First-principles data

r2SCAN predicts that La3IrIn3Sn2 [P-62m] has a states at the Fermi level of 0.26 per eV per atom.
r2SCAN predicts that La2Ir5P2 [P4/mmm] has a states at the Fermi level of 0.27 per eV per atom.
r2SCAN predicts that La2Ag3Al5 [P-4m2] has a permittivity at 633 nm (ε1) of -6.8 and a permittivity at 633 nm (ε2) of 28.
r2SCAN predicts that Pr4MgCo [F-43m] has a states at the Fermi level per eV per atom of its element (Pr 5d) of 0.85 and a states at the Fermi level per eV per atom of its element (Co 3d) of 0.49.
r2SCAN gives RbAg3Ca4F12 [Im-3] an electron density of states mass of 0.64 m_e, an effective density of conduction states at 300 K of 1.3e+19 per cm³, a distance to the next conduction band of 2.29 eV, a hole density of states mass of 45 m_e, an effective density of valence states at 300 K of 7.6e+21 per cm³ and a distance to the next valence band of 0.00 eV.
r2SCAN predicts that Sr2NiCu3As4 [P-4m2] has an electrons per atom (filled shells, As 4p) of 4.1 and a band centre from the Fermi level (filled shells, As 4p) of -3.60 eV.
r2SCAN + SOC predicts that Li4As2O7 (lithium pyroarsenate) [P-1] has a valence spin splitting of 0.00 meV, a valence spin splitting coefficient α of 0.00 eV Å, a conduction spin splitting of 0.00 meV and a conduction spin splitting coefficient α of 0.00 eV Å.
r2SCAN predicts that WCr2Si6 [C222] has a nearest neighbours (Si–Si) of 2.43 Å, a nearest neighbours (Cr–Si) of 2.44 Å and a nearest neighbours (W–Si) of 2.55 Å.
r2SCAN+rVV10 shifted to the HSE06 gap predicts that RbKSrH4 [I4mm] has a refractive index at 589 nm (across c) of 1.68 and a refractive index at 589 nm (along c) of 1.67.
HSE06 gives Cs3Sm3PuS8 [R-3m] (remark: 4f levels left out) a calculated band gap of 1.96 eV.
r2SCAN predicts that Nb2W4Si5 [Ibam] has a states at Fermi level with spin-orbit coupling of 0.58 per eV per atom and a cohesive energy with spin-orbit coupling of 6.34 eV/atom.
r2SCAN+rVV10 predicts that OsOF5 [Pnma] has a Curie Weiss temperature of 3.1 K.
r2SCAN gives SrCaPdSi3 [Fmmm] a states at the Fermi level per eV per atom of its element (Sr 4d) of 0.31, a states at the Fermi level per eV per atom of its element (Ca 3d) of 0.27, a states at the Fermi level per eV per atom of its element (Pd 4d) of 0.21 and a states at the Fermi level per eV per atom of its element (Si 3p) of 0.39.
r2SCAN+rVV10 gives Cs2CaBr3Cl [Immm] a nearest neighbours (Ca–Cl) of 2.67 Å, a nearest neighbours (Ca–Br) of 2.80 Å and a nearest neighbours (Cs–Br) of 3.56 Å.
r2SCAN gives Tb2Rh3Ge5 [Ibam] a net moment without 4f moments of 0.10 μB per formula unit, a magnetisation without 4f moments of 0.007 T and a spin polarisation at Fermi level percent without 4f moments of 8.
r2SCAN+rVV10 shifted to the HSE06 gap predicts that PbAmI4 [C2/m] has a refractive index at 589 nm (nearly perpendicular to the bc plane) of 2.32, a refractive index at 589 nm (at 3° from c) of 2.45 and a refractive index at 589 nm (along b) of 2.72.
r2SCAN predicts that Hf5PdZn4 [P4/mmm] has a formation energy of -0.30 eV per atom.
r2SCAN gives VCu5Zn4 [P4/mmm] a formation energy of -0.07 eV per atom.
r2SCAN predicts that Zr2CuBi3 [P-4m2] has a states at Fermi level with spin-orbit coupling of 0.72 per eV per atom.
r2SCAN+rVV10 predicts that C8H6CrO4 [P-1] has a volume of 10.9 Å³ per atom. When it is measured, the volume is 11.65 Å³/atom (137 K, diffraction).
r2SCAN gives GdAl [Cmcm] an electrons per atom (filled shells, Gd 5d) of 2.2, a band centre from the Fermi level (filled shells, Gd 5d) of -1.69 eV, an electrons per atom (filled shells, Gd 4f) of 7.0, a band centre from the Fermi level (filled shells, Gd 4f) of -5.43 eV, an electrons per atom (filled shells, Al 3p) of 2.2 and a band centre from the Fermi level (filled shells, Al 3p) of -2.35 eV.
r2SCAN+rVV10 gives Fr2TlTaO4 [Imm2] an electron mass (along a) of 0.57 m_e, an electron mass (along b) of 0.82 m_e and an electron mass (along c) of 2.6 m_e.
r2SCAN predicts that BaPt [Cmcm] has an absorption of a small sphere in water (400 to 700 nm) of 13 μm²/μm³ and an absorption of a small sphere in water (700 to 1350 nm) of 4.0 μm²/μm³.
r2SCAN+rVV10 predicts that C18H13BrS [P-1] has a field gradient Vzz (S) of -25.3 ×10²¹ V/m², a field gradient's asymmetry (S) of 0.70, a quadrupole coupling size (S) of 42.4 MHz, a highest NQR line (S) of 22.9 MHz, a field gradient Vzz (Br) of 74.5 ×10²¹ V/m² and a field gradient's asymmetry (Br) of 0.16.
r2SCAN+rVV10 gives In2AlSb3 [I-4m2] a volume of 32.7 Å³ per atom.
r2SCAN predicts that Y2RhPdGa4 [Amm2] has an interband ε2 (3 eV) of 11 and an interband ε2 (5 eV) of 10.
r2SCAN+rVV10 shifted to the HSE06 gap predicts that Cr(O2)F4 [P-1] has a refractive index at 589 nm (at 45° from c) of 0.88, a refractive index at 589 nm (at 17° from a) of 1.63 and a refractive index at 589 nm (at 30° from b) of 1.90.
r2SCAN+U shifted to the HSE06 gap gives KFeP2O7 (potassium iron(III) pyrophosphate) [P2_1/c] a refractive index at 589 nm (at 12° from a) of 1.67, a refractive index at 589 nm (along b) of 1.71 and a refractive index at 589 nm (at 28° from c) of 1.71.
r2SCAN gives trirutile-type lithium hexafluorogermanate an electron mass (in the ab plane) of 0.88 m_e and an electron mass (along c) of 0.82 m_e.
r2SCAN predicts that CaPt5P [P4/mmm] has a permittivity at 633 nm (ε1) of 3.3 and a permittivity at 633 nm (ε2) of 26.
r2SCAN+U predicts that xanthiosite (nickel arsenate) has a mean electron effective mass of 0.40 electron masses.
r2SCAN gives Ca3Ni7Zn2 [R-3m] a width of hyperbolic range of 0.00 eV and a mean interband ε2 from 800 to 2500 nm of 49.